## Mn5Si3-type pentatitanium trisilicide
BLYP results
elastic constant C33: 233 GPa
elastic constant C44: 77.4 GPa
elastic constant C66: 72.7 GPa
observed: C33 268 GPa (hexagonal Ti5Si3, 298 K), C44 93 GPa (hexagonal Ti5Si3, 298 K), C66 89.3 GPa (single crystal, rectangular parallelepiped resonance)

## monazite-type lead(II) chromate, structure from r2SCAN relaxation
r2SCAN0 results
calculated least direct gap: 3.83 eV
observed: band gap 2.3 eV (monazite, monoclinic P21/n, optical absorption)